First-principles data

r²SCAN+U+rVV10 fit to orders, Monte Carlo run on tetragonal Mn4NBr5 [No. 88], transition: Néel finished: antiferromagnetic ordering temperature T_N by total-energy mapping = 72 K
r²SCAN+U+rVV10 fit to orders, Monte Carlo run on orthorhombic VF4 [No. 64] finished: antiferromagnetic ordering temperature T_N by total-energy mapping = 27 K
r²SCAN+U fit to orders, Monte Carlo run on tetragonal LuCoI4F [No. 112], transition: Néel finished: antiferromagnetic ordering temperature T_N by total-energy mapping = 1 K
r²SCAN+U fit to orders, Monte Carlo run on alpha-MnO2, transition: Néel finished: antiferromagnetic ordering temperature T_N by total-energy mapping = 106 K; vs experiment: Néel temperature = 24.5 K (α, bulk)
r²SCAN+rVV10 fit to orders, Monte Carlo run on orthorhombic CsCoO2 [No. 64], transition: Néel finished: antiferromagnetic ordering temperature T_N by total-energy mapping = 465 K; vs experiment: Néel temperature = 423.7 K (by muon-spin relaxation)
r²SCAN+U fit to orders, Monte Carlo run on RbVF3 [P63/mmc], transition: Néel finished: antiferromagnetic ordering temperature T_N by total-energy mapping = 102 K; vs experiment: RbVF3 (cubic perovskite, Pm-3m): Néel temperature = 130 K
r²SCAN+U fit to orders, Monte Carlo run on monoclinic MnFeO3 [No. 9], transition: Néel finished: antiferromagnetic ordering temperature T_N by total-energy mapping = 470 K; vs experiment: MnFeO3 (Ia-3): Néel temperature = 58 K
r²SCAN+U fit to orders, Monte Carlo run on KCoCl3 [Pm-3m] finished: antiferromagnetic ordering temperature T_N by total-energy mapping = 212 K
r²SCAN+U fit to orders, Monte Carlo run on orthorhombic CsTiF4 [No. 53], transition: Néel finished: antiferromagnetic ordering temperature T_N by total-energy mapping = 29 K
r²SCAN+U fit to orders, Monte Carlo run on NiHfF6 [R-3] finished: antiferromagnetic ordering temperature T_N by total-energy mapping = 3 K
r²SCAN+U fit to orders, Monte Carlo run on orthorhombic Ni3FeO4 [No. 65], transition: Néel finished: antiferromagnetic ordering temperature T_N by total-energy mapping = 311 K
r²SCAN+U+rVV10 fit to orders, Monte Carlo run on tetragonal BaCaCo2O5 [No. 125] finished: antiferromagnetic ordering temperature T_N by total-energy mapping = 523 K
r²SCAN+U+rVV10 fit to orders, Monte Carlo run on tetragonal SrMnCl4 [No. 88] finished: antiferromagnetic ordering temperature T_N by total-energy mapping = 7 K
r²SCAN+U fit to orders, Monte Carlo run on γ-NaFeO2, transition: Néel finished: antiferromagnetic ordering temperature T_N by total-energy mapping = 712 K; vs experiment: NaFeO2 (β, Pna21): Néel temperature = 723 K (weak ferromagnetism sets in at same temperature)
r²SCAN+U fit to orders, Monte Carlo run on double perovskite Ba2CoMoO6, transition: Néel finished: antiferromagnetic ordering temperature T_N by total-energy mapping = 26 K
r²SCAN+U+rVV10 fit to orders, Monte Carlo run on TlNiCl3 [Pm-3m], transition: Néel finished: antiferromagnetic ordering temperature T_N by total-energy mapping = 365 K; vs experiment: TlNiCl3 (P63/mmc): Néel temperature = 13 K (magnetic susceptibility)